Calculated properties

Ni3Cu3Sn2 [#166]
functional: PBE
enthalpy of formation: -0.1 eV/atom

CrF2 [#14], +0.75% uniaxial strain along [100]
functional: PBEsol
average volume per atom: 13 A^3/atom
experiment: unstrained CrF2 (P21/c): volume 12.96 Å³/atom (diffraction)